Calculated properties

| Crystal | Symmetry | System | Method | Remark | Result | expt. |
|---|---|---|---|---|---|---|
| trigonal SrGaSiH | P3m1 | +1.2% isotropic strain within the (0001) plane | GGA-PBEsol | - | GH 43.93 GPa; aggregate Young's modulus Y (VRH) 102.3 GPa; c11 143.0 GPa; c12 29.21 GPa; c13 22.32 GPa | - |
| cubic NaLiSe | F-43m | - | PET-OMAD-S (machine-learned potential) | - | GH 10.83 GPa; aggregate Young's modulus Y (VRH) 28.95 GPa; ω_max(Γ) of the simulation cell 327.0 cm⁻¹; enthalpy of mixing ΔH_mix from the Fm-3m end members Li₂Se and Na₂Se 61.28 meV per atom; Poisson's ratio (Voigt–Reuss–Hill average) 0.337; longitudinal sound velocity vl (polycrystalline) 4.026 km/s | - |
| PbF2 | Fm-3m | - | GGA-PBEsol | - | GH 24.08 GPa; aggregate Young's modulus Y (VRH) 65.45 GPa; c11 113.1 GPa; c12 59.57 GPa; c44 22.44 GPa; Poisson's ratio (Voigt–Reuss–Hill average) 0.359 | shear modulus 22.43 GPa (fluorite, single crystal, 298 K, Hill average of single-crystal constants, resonance), Young's modulus 60.6 GPa (β), C11 88.8 GPa (cubic, single crystal, 300 K), C12 47.2 GPa (cubic, single crystal, 300 K), C44 24.54 GPa (fluorite, single crystal), Poisson's ratio 0.33 (β) |
| hexagonal SnCu₂Sb | P-6m2 | - | PET-OMat-S (machine-learned potential) | - | GH 25.57 GPa; aggregate Young's modulus Y (VRH) 68.84 GPa; c11 101.7 GPa; c12 63.83 GPa; c13 56.42 GPa; c33 113.8 GPa | - |
| hcp Re | P6₃/mmc | at a pressure of 8 GPa | PET-OMAD-S (machine-learned potential) | - | GH 146.8 GPa; aggregate Young's modulus Y (VRH) 388.1 GPa; c11 557.1 GPa; c12 262.8 GPa; c13 266.6 GPa; c33 567.0 GPa | Re (P63/mmc) at ambient pressure: shear modulus 179 GPa (polycrystal, 293 K), C11 612.6 GPa (single crystal, 298 K, adiabatic), C13 206 GPa (single crystal, 298 K, adiabatic); Re (hcp, P63/mmc) at ambient pressure: Young's modulus 460 GPa (293 K); Re (hexagonal, P63/mmc) at ambient pressure: C12 277 GPa (single crystal, 293 K, ultrasonic), C33 717 GPa (single crystal, 293 K, ultrasonic) |
| tetragonal GaAl₂N₃ | I-4m2 | - | GGA-PBEsol | - | GH 114.3 GPa; aggregate Young's modulus Y (VRH) 287.5 GPa; c11 390.5 GPa; c12 49.37 GPa; c13 155.5 GPa | - |
| iron pyrite (FeS₂) | - | at a pressure of 5 GPa | GGA-PBEsol | - | GH 161.9 GPa; aggregate Young's modulus Y (VRH) 385.1 GPa; c11 499.6 GPa; c12 59.76 GPa; c44 131.7 GPa | FeS2 (pyrite, Pa-3) at ambient pressure: shear modulus 132.5 GPa, Young's modulus 299.9 GPa, C11 362 GPa (single crystal), C12 31 GPa (single crystal, 298 K), C44 105.5 GPa (single crystal) |
| orthorhombic ordered Ba₀.₅Sr₀.₅Al₄ | Cmmm | - | GGA-PBEsol | - | GH 28.02 GPa; aggregate Young's modulus Y (VRH) 72.07 GPa; ω_max(Γ) of the simulation cell 362.4 cm⁻¹; enthalpy of mixing ΔH_mix from the I4/mmm end members SrAl₄ and BaAl₄ 1.362 meV per atom; Poisson's ratio (Voigt–Reuss–Hill average) 0.286; longitudinal sound velocity vl (polycrystalline) 5.346 km/s | - |
| cubic Mg₄Ag₃PdSb₄ | P-43m | - | GGA-PBEsol | - | GH 28.55 GPa; aggregate Young's modulus Y (VRH) 75.69 GPa; ω_max(Γ) of the simulation cell 222.4 cm⁻¹; enthalpy of mixing ΔH_mix from the F-43m end members MgPdSb and MgAgSb -16.17 meV per atom; Poisson's ratio (Voigt–Reuss–Hill average) 0.326; longitudinal sound velocity vl (polycrystalline) 4.156 km/s | - |
| half-Heusler LiGaSi | - | - | GGA-PBEsol | - | GH 51.13 GPa; aggregate Young's modulus Y (VRH) 120.8 GPa; c11 121.5 GPa; c12 34.09 GPa; c44 56.77 GPa; Poisson's ratio (Voigt–Reuss–Hill average) 0.181 | - |
| tetragonal Ir₃Ag | P4/mmm | - | PET-OMAD-S (machine-learned potential) | - | GH 129.6 GPa; aggregate Young's modulus Y (VRH) 332.8 GPa; c11 522.6 GPa; c12 126.8 GPa; c13 175.0 GPa; c33 340.7 GPa | - |
| AlH3 | R-3c | at 1.5 GPa | GGA-PBEsol | - | GH 50.93 GPa; aggregate Young's modulus Y (VRH) 111.2 GPa; c11 99.61 GPa; c12 -3.45 GPa; c13 24.08 GPa | - |
| Al | - | - | GGA-PBE | doubtful | GH 34.70 GPa; aggregate Young's modulus Y (VRH) 90.78 GPa; Poisson's ratio (Voigt–Reuss–Hill average) 0.308; longitudinal sound velocity vl (polycrystalline) 6.779 km/s; polycrystalline transverse sound velocity 3.571 km/s; elastic Debye temperature θD 467.3 K | shear modulus 26 GPa (bulk), Young's modulus 69 GPa (wire), Poisson's ratio 0.33 (>99.5% pure), longitudinal speed of sound 6300 m/s, or 6.3 km/s (mean value), transverse speed of sound 3.1 km/s (273 K), Debye temperature 398 K (fcc) |
| rhombohedral GeTe | - | +1% isotropic strain within the (0001) plane | GGA-PBEsol | - | GH 30.22 GPa; aggregate Young's modulus Y (VRH) 73.19 GPa; c11 101.1 GPa; c12 16.85 GPa; c13 24.72 GPa | unstrained GeTe (R3m): shear modulus 23.4 GPa (ultrasonic pulse-echo time of flight), Young's modulus 50.9 GPa (resonant ultrasound spectroscopy at room temperature) |
| rhombohedral ordered Sc₀.₅Al₀.₅N | R3m | +0.5% strain applied along the [1-100] axis | GGA-PBEsol | - | GH 56.86 GPa; aggregate Young's modulus Y (VRH) 153.0 GPa; strain energy 0.170 meV per atom; uniaxial tensile stress (negative in compression) 0.975 GPa; Poisson's ratio (Voigt–Reuss–Hill average) 0.345 | - |
| LiH | Fm-3m | - | PET-OMAD-S (machine-learned potential) | - | GH 37.61 GPa; aggregate Young's modulus Y (VRH) 84.48 GPa; c11 87.06 GPa; c12 12.54 GPa; c44 37.84 GPa; Poisson's ratio (Voigt–Reuss–Hill average) 0.123 | shear modulus 35 GPa (polycrystal, 298 K, 7Li isotope, ultrasound), Young's modulus 77.6 GPa (powder, ultrasonic pulse-echo), C11 63.6 GPa (single crystal, ultrasonic sound velocity), C12 14.85 GPa (single crystal, 298 K, natural Li isotopes, adiabatic), C44 46.2 GPa (NaCl type, single crystal, 298 K, 7Li isotope, ultrasonic), Poisson's ratio 0.08 (polycrystal, 298 K, 7Li isotope, ultrasound) |
| cubic Ni₃OsAl₄ | Im-3m | - | PET-OMAD-S (machine-learned potential) | - | GH 85.65 GPa; aggregate Young's modulus Y (VRH) 221.5 GPa; ω_max(Γ) of the simulation cell 405.2 cm⁻¹; enthalpy of mixing ΔH_mix from the Pm-3m end members OsAl and NiAl -22.83 meV per atom; Poisson's ratio (Voigt–Reuss–Hill average) 0.293; longitudinal sound velocity vl (polycrystalline) 6.032 km/s | - |
| rhombohedral SnGeSSe | R3m | - | PET-OMat-S (machine-learned potential) | - | GH 20.87 GPa; aggregate Young's modulus Y (VRH) 52.02 GPa; c11 76.22 GPa; c12 21.84 GPa; c13 23.95 GPa; c33 35.80 GPa | - |
| B1 CsCl | - | - | GGA-PBE | - | GH 6.07 GPa; aggregate Young's modulus Y (VRH) 15.64 GPa; c11 26.87 GPa; c12 5.01 GPa; c44 4.01 GPa | CsCl (Pm-3m): shear modulus 10.1 GPa (298 K, Hill average of single-crystal elastic constants, ultrasonic); CsCl (cubic, Pm-3m): Young's modulus 25 GPa (polycrystal, 293 K) |
| tetragonal In₂BAsSb₂ | I-4m2 | - | PET-OMat-S (machine-learned potential) | - | GH 24.56 GPa; aggregate Young's modulus Y (VRH) 63.96 GPa; c11 82.10 GPa; c12 34.75 GPa; c13 41.75 GPa; c33 84.55 GPa | - |
| cubic MoNiAl₂ | Fm-3m | - | PET-OMAD-S (machine-learned potential) | - | GH 49.33 GPa; aggregate Young's modulus Y (VRH) 134.2 GPa; c11 204.4 GPa; c12 138.9 GPa; c44 64.92 GPa; Poisson's ratio (Voigt–Reuss–Hill average) 0.361 | - |
| trigonal InAl₂P₂Sb | P3m1 | - | PET-OMAD-S (machine-learned potential) | - | GH 27.01 GPa; aggregate Young's modulus Y (VRH) 71.06 GPa; c11 98.16 GPa; c12 48.04 GPa; c13 39.10 GPa; c33 131.7 GPa | - |
| tetragonal SrHBr | P4/nmm | - | GGA-PBEsol | - | GH 22.91 GPa; aggregate Young's modulus Y (VRH) 57.28 GPa; c11 73.60 GPa; c12 23.55 GPa; c13 28.05 GPa; c33 45.16 GPa | - |
| zinc-blende BN | - | at a pressure of 4 GPa | GGA-PBEsol | - | GH 395.3 GPa; aggregate Young's modulus Y (VRH) 892.1 GPa; c11 810.7 GPa; c12 194.9 GPa; c44 467.2 GPa | BN (F-43m) at ambient pressure: C44 480 GPa; BN (cubic (c-BN), F-43m) at ambient pressure: shear modulus 405 GPa, C11 820 GPa; BN (cubic, F-43m) at ambient pressure: Young's modulus 890 GPa (polycrystal, sintered single-phase compact), C12 190 GPa (298 K) |
| β-HGaO₂ | - | - | GGA-PBEsol | - | GH 102.3 GPa; aggregate Young's modulus Y (VRH) 253.3 GPa; Poisson's ratio (Voigt–Reuss–Hill average) 0.238; longitudinal sound velocity vl (polycrystalline) 7.395 km/s; polycrystalline transverse sound velocity 4.335 km/s | - |
| cubic W₃Ni | Pm-3m | - | EAM (force field) | - | GH 44.98 GPa; aggregate Young's modulus Y (VRH) 123.0 GPa; c11 177.0 GPa; c12 143.5 GPa; c44 84.83 GPa; Poisson's ratio (Voigt–Reuss–Hill average) 0.367 | - |
| rock-salt YAs | - | - | PET-OMAD-S (machine-learned potential) | - | GH 49.63 GPa; aggregate Young's modulus Y (VRH) 124.7 GPa; c11 196.9 GPa; c12 29.41 GPa; c44 34.46 GPa; Poisson's ratio (Voigt–Reuss–Hill average) 0.256 | - |
| tetragonal BPSe₄ | I-4 | - | MACE-MPA-0 (machine-learned potential) | - | GH 13.21 GPa; aggregate Young's modulus Y (VRH) 34.12 GPa; c11 42.71 GPa; c12 11.99 GPa; c13 23.73 GPa; c33 44.52 GPa | - |
| scheelite-type NaO₄I | - | - | PET-OMAD-S (machine-learned potential) | - | GH 11.83 GPa; aggregate Young's modulus Y (VRH) 31.11 GPa; c11 48.31 GPa; c12 22.22 GPa; c13 18.24 GPa; c33 39.69 GPa | - |
| tetragonal Al₃NAs₂ | I-4m2 | - | PET-OMAD-S (machine-learned potential) | - | GH 46.42 GPa; aggregate Young's modulus Y (VRH) 119.1 GPa; c11 168.9 GPa; c12 49.18 GPa; c13 71.78 GPa; c33 108.8 GPa | - |
| wurtzite ZnTe | P63mc | - | GGA-PBEsol | - | GH 23.71 GPa; aggregate Young's modulus Y (VRH) 61.49 GPa; c11 84.64 GPa; c12 37.68 GPa; c13 27.36 GPa | ZnTe (F-43m): shear modulus 23.5 GPa, Young's modulus 61.1 GPa |
| Ru | - | at a pressure of 1.5 GPa | PET-OMAD-S (machine-learned potential) | - | GH 194.8 GPa; aggregate Young's modulus Y (VRH) 488.7 GPa; c11 592.5 GPa; c12 180.0 GPa; c13 199.8 GPa; c33 647.7 GPa | Ru (P63/mmc) at ambient pressure: C33 624 GPa; Ru (hcp, P63/mmc) at ambient pressure: shear modulus 173 GPa, Young's modulus 432 GPa, C11 562.6 GPa (single crystal, 298 K), C12 187.8 GPa (single crystal, 298 K); Ru (hexagonal, P63/mmc) at ambient pressure: C13 167.4 GPa (single crystal, 293 K, ultrasonic) |